Simulation summary

Al1 Ga1 In4 Se3 Te3, two-dimensional structure, biaxially strained in plane by -1.5% / HSE06@PBE / calculated E_gap: 2.5 eV
Mo1 Re1 S4, two-dimensional structure / DFT (PBE) / work function φ: 4.5 eV
ordered Cd0.25Zn0.75S (space group P3m1), [1-100] axis strained uniaxially by -2.4% / DFT (PBE) / calculated minimum direct band gap: 1.575 eV; vs lab value: Cd0.25Zn0.75S (alloy, P63mc): band gap = 3.2 eV (film, optical absorption)
CaAl2Si2-type BaCd2As2 (space group P-3m1) / PET-OMAD-S (machine-learned potential) / lowest q = 0 optical phonon frequency ν_opt (minus sign if imaginary): 56.11 1/cm